Simulation summary

| compound | symmetry | case | functional | remark | result | measured |
|---|---|---|---|---|---|---|
| NiAs-type BaO | P63/mmc | +1% biaxial strain in the (10-10) plane | vdW-DF2 | without LO-TO splitting | highest-frequency Γ mode without LO–TO splitting 400 cm⁻¹ | unstrained BaO (Fm-3m): highest zone-centre phonon 146 cm⁻¹ (infrared TO mode) |
| GaAl4Sb5 | I-4m2 | - | DFT (PBEsol) | - | harmonic average of the effective mass of holes over crystal directions 0.160 m_0; shear modulus (VRH average) 29.29 GPa; Young's modulus (Voigt–Reuss–Hill average) 74.30 GPa; elastic tensor component C11 98.24 GPa; elastic tensor component C12 22.69 GPa | - |
| Sr2Zn3Al5 | P-4m2 | - | optB88-vdW | doubtful: it includes the strain energy of another functional's geometry | E_form -0.3 eV/atom | - |
| SnGe2Si5 | Pmm2 | -3.6% biaxial strain parallel to (100) | DFT (r2SCAN) | - | lowest optical phonon frequency at Γ (imaginary shown as negative) 71.32 cm⁻¹ | - |
| Ta2W5 | R-3m | - | DFT (LDA) | - | E_form -0.1 eV/atom | - |
| MgZnSn2Se3Te | Cm | - | AM05 | - | harmonic average of the effective mass of holes over crystal directions 0.227 m_0 | - |
| KMgAuSe2 | P2/c | - | DFT (r2SCAN) | doubtful | harmonic average of the effective mass of holes over crystal directions 0.932 m_0 | - |
| FePt | Amm2 | - | OFR2 | - | theoretical E_gap 0.0 eV | FePt (P4/mmm): band gap 0 eV (metallic, no gap) |
| Rb2CdF2Cl2 | I4/mmm | at 1.5 GPa | AM05 | without LO-TO splitting | highest-frequency Γ mode without LO–TO splitting 325 cm⁻¹ | - |
| Rb2LiIrI6 | P-3m1 | - | vdW-DF2 | - | E_form -1.2 eV/atom | - |
| W2Ti2S7Se | P3m1 | -1.5% biaxial strain in the (0001) plane | r2SCAN+D3(BJ) | - | theoretical E_gap 0.0 eV | - |
| GaTaO4 | C2/m | - | PET-OMAD-S (machine-learned potential) | without LO-TO splitting | highest-frequency Γ mode without LO–TO splitting 922 cm⁻¹ | - |
| HfNbTa2C4 | P2/m | - | optB86b-vdW | - | E_form -0.8 eV/atom | - |
| Lu2RuNi3 | R-3m | -2.4% biaxial strain in the (10-10) plane | hybrid DFT (HSE06) | - | volume per atom 15 Å³/atom | - |
| InGa6P7 | R3m | - | GFN1-xTB (tight binding) | - | volume per atom 23 Å³/atom | - |
| BaSbAs | P3m1 | - | DFT (r2SCAN) | - | density of electronic states g(E) within roughly 0.2 eV on either side of the Fermi level 0.186 states/eV per atom; orientationally averaged unscreened plasma frequency 2.550 eV; ab-plane unscreened plasma frequency 3.030 eV; Drude ħω_p (c-axis component) 1.071 eV; bulk resistivity × MFP, directional mean 60.91 10⁻¹⁶ Ω m²; ρλ perpendicular to the c-axis 44.40 10⁻¹⁶ Ω m² | - |
| Sr2CaAl | P4/mmm | - | DFT (PBEsol) | - | volume per atom 38 Å³/atom | - |
| Hf2NbCN2 | I4mm | - | MS2 | - | density of electronic states g(E) within roughly 0.2 eV on either side of the Fermi level 0.296 states/eV per atom | - |
| RhCuAs | F-43m | - | vdW-DF3-opt1 | - | lowest optical phonon frequency at Γ (imaginary shown as negative) 156.6 cm⁻¹ | - |
| SnGeSi | C2/m | - | BEEF-vdW | - | volume per atom 27 Å³/atom | - |
| MgCdS2 | R3m | - | DFT (PBEsol) | - | lowest optical phonon frequency at Γ (imaginary shown as negative) 58.01 cm⁻¹; orientation-averaged phonon thermal conductivity at 300 K 11.85 W/(m K); lattice thermal conductivity perpendicular to the c axis at 300 K 13.41 W/(m K); c-axis lattice thermal conductivity at 300 K 8.736 W/(m K); mean phonon thermal conductivity κph at 300 K, excluding phonon-isotope scattering 12.27 W/(m K) | - |
| LaZn2Ge2 | P-3m1 | - | DFT (r2SCAN) | - | E_form -0.4 eV/atom | - |
| BaRh2GaAs | I4mm | -1% biaxial strain parallel to (100) | DFT (r2SCAN) | - | lowest optical phonon frequency at Γ (imaginary shown as negative) 91.69 cm⁻¹ | - |
| MoPd2Zn | I4/mmm | - | MACE-MPA-0 (machine-learned potential) | - | volume per atom 15 Å³/atom | - |